First-principles data

When HgGa2F6 (space group Fd-3m) is calculated with r2SCAN+rVV10, the mass density is 5.85 g cm⁻³ and the crystal binding energy relative to isolated atoms is 3.90 eV atom⁻¹.

When the YZrWOs<sub>3</sub>(10-12) surface (space group P6<sub>3</sub>mc) is calculated with DFT (r2SCAN), the γ<sub>surf</sub> is 2.47 J/m2.

We ran r2SCAN+rVV10 on antimony triazide (space group R-3) and found that its mass density is 2.94 g cm⁻³, its decomposition energy (negative if stable) is 607 meV per atom and its crystal binding energy relative to isolated atoms is 4.02 eV atom⁻¹.

When NiAlTe2 (space group P-3m1) is calculated with r2SCAN+rVV10, the magnetization M is 0.00 μB/atom.

When interstitial H in AlNbI8 (space group Cmcm) is calculated with the study of a defect (r2SCAN+rVV10, against HSE06's band edges, with one trapped carrier's self-interaction removed), the defect formation energy E<sub>f</sub> (E<sub>F</sub> at midgap, most favorable chemical potentials) is 1.16 eV.

When Rh<sub>5</sub>Cu<sub>3</sub>Be<sub>8</sub> (space group Pm-3m) is calculated with DFT (r2SCAN), the magnetization M is 0.00 μB/atom.

We ran hybrid DFT (HSE06) on Mg<sub>4</sub>Sc<sub>3</sub>Sb<sub>2</sub>N<sub>9</sub> (space group C2/m) and found that its calculated E<sub>gap</sub> is 2.55 eV.

When the (0001) surface of LaC9 (space group P-3m1) is calculated with r2SCAN+D4, the WF is 3.72 eV.

We ran DFT (r2SCAN) on PdCrO<sub>4</sub> (space group Cmmm) and found that its mass density is 6.18 g cm⁻³, its decomposition energy (negative if stable) is 37 meV per atom and its crystal binding energy relative to isolated atoms is 4.45 eV atom⁻¹.

When MnFeSb (space group P4/nmm) is calculated with DFT (r2SCAN), the incompressibility is 80 GPa.

When wurtzite silicon carbide is calculated with r2SCAN+rVV10, the cell volume per atom is 10.3 Å³ per atom. When it is measured, the volume is 10.34 Å³/atom (diffraction).

We ran DFT (r2SCAN) on the (113) surface of TiTa3Si2 (space group Cmmm) and found that its γ<sub>surf</sub> is 2.62 J/m2.

We ran DFT (r2SCAN) on BePtBr<sub>6</sub> (space group P1) and found that its incompressibility is 7 GPa.

We ran DD-r2SCANH on LiCaB9 (space group C2/m) and found that its calculated E<sub>gap</sub> is 0.70 eV.

When the Ti<sub>6</sub>O(11-24) surface (space group P-31c) is calculated with DFT (r2SCAN), the WF is 3.49 eV.

When α-ThSi2-type lanthanum disilicide (space group I4<sub>1</sub>/amd) is calculated with DFT (r2SCAN), the mass density is 4.94 g cm⁻³, the decomposition energy (negative if stable) is -13 meV per atom, the crystal binding energy relative to isolated atoms is 5.13 eV atom⁻¹ and the DOS at the Fermi level is 0.44 per eV per atom. In experiments on it, the density is 5 g/cm³ (tetragonal, ThSi2 type).